DFT results

[PBE] HfZr₂S₆ (P3̄m1, #164), pressure: 2 GPa: lattice constant a = 4.713 Å, lattice constant c = 8.839 Å, density = 5.403 g/cm³, mean distance to the nearest neighbour = 2.544 Å, mean distance from the S site to its 4 nearest neighbours = 2.699 Å
[r2SCAN] HfZr₃Se₈ (P4̄3m, #215): lattice constant a = 6.595 Å, density = 6.275 g/cm³, mean distance to the nearest neighbour = 2.668 Å
[PBE+D3(BJ)] aluminum chloride (C2/m, #12), under biaxial strain of -2.4% in the (001) plane: lattice constant a = 5.799 Å, lattice constant b = 10.04 Å, lattice constant c = 6.219 Å, density = 2.569 g/cm³, mean distance to the nearest neighbour = 2.314 Å, shortest distance from Cl to its first shell of neighbours = 2.314 Å [experimental value: AlCl3 (C2/m): a = 5.914, b = 10.234, c = 6.148 Å (diffraction structure refinement, on the paper's own axes); unstrained AlCl3 (C2/m): density 2.44 g/cm³ (given as relative density)]
[rev-vdW-DF2] Ge₂As₂Te₅ (P3̄m1, #164), +3% axial strain in the [112̄0] direction: lattice constant a = 4.165 Å, lattice constant c = 16.43 Å, density = 6.172 g/cm³, mean distance to the nearest neighbour = 2.915 Å, shortest distance from Ge to its first shell of neighbours = 2.959 Å, longest distance from Ge to its first shell of neighbours = 3.004 Å [experimental value: unstrained Ge2As2Te5 (trigonal, P-3m1): a = 4.084, c = 17.01 Å, density 6.3 g/cm³ (X-ray density)]
[PBEsol] WMoC₂ (P6₃/mmc, #194), under biaxial strain of +0.75% in the (0001) plane: lattice constant a = 2.918 Å, lattice constant c = 11.31 Å, density = 12.10 g/cm³, mean distance to the nearest neighbour = 2.192 Å, shortest distance from W to its first shell of neighbours = 2.212 Å, longest distance from W to its first shell of neighbours = 2.212 Å [experimental value: unstrained WMoC2 (hexagonal P6_3/mmc, P63/mmc): a = 2.907, c = 11.372 Å (ceramic, X-ray diffraction)]
[PBEsol] CdMg3S2Se2 (Cmm2), -0.75% biaxial strain in the (001) plane: lattice constant a = 8.182 Å, lattice constant b = 8.193 Å, lattice constant c = 5.889 Å, density = 3.427 g/cm³, mean distance to the nearest neighbour = 2.491 Å, shortest distance from Se to its first shell of neighbours = 2.551 Å
[r2SCAN] 36R-ZnS (R3m): lattice constant a = 3.808 Å, lattice constant c = 112.0 Å, density = 4.142 g/cm³, mean distance to the nearest neighbour = 2.332 Å, shortest distance from Zn to another atom = 2.330 Å [experimental value: ZnS (α, hexagonal, P63mc): density 3.98 g/cm³]
[PBE+U] HgCoO₂ (Pna2₁, #33): lattice constant a = 5.934 Å, lattice constant b = 7.136 Å, lattice constant c = 5.662 Å
[PBEsol] ReSO6 (I4/mmm), at 7.5 GPa: lattice constant a = 4.913 Å, lattice constant c = 14.03 Å, density = 6.163 g/cm³, mean distance to the nearest neighbour = 1.650 Å, mean distance from the Re site to its 6 nearest neighbours = 1.867 Å
[PBEsol] Mn₆RuPd (P6̄m2, #187): lattice constant a = 5.115 Å, lattice constant c = 3.984 Å, density = 9.882 g/cm³, mean distance to the nearest neighbour = 2.408 Å, shortest distance from Ru to its first shell of neighbours = 2.547 Å, longest distance from Ru to its first shell of neighbours = 2.560 Å
[PBE] Cd5STe4 (I4/mmm), at 1.5 GPa: lattice constant a = 4.210 Å, lattice constant c = 30.07 Å, density = 6.884 g/cm³, mean distance to the nearest neighbour = 2.867 Å, mean distance from the Cd site to its 6 nearest neighbours = 2.991 Å
[PBEsol] PbCd₃Te₄ (R3m, #160): lattice constant a = 4.612 Å, lattice constant c = 48.07 Å, density = 5.935 g/cm³, mean distance to the nearest neighbour = 2.847 Å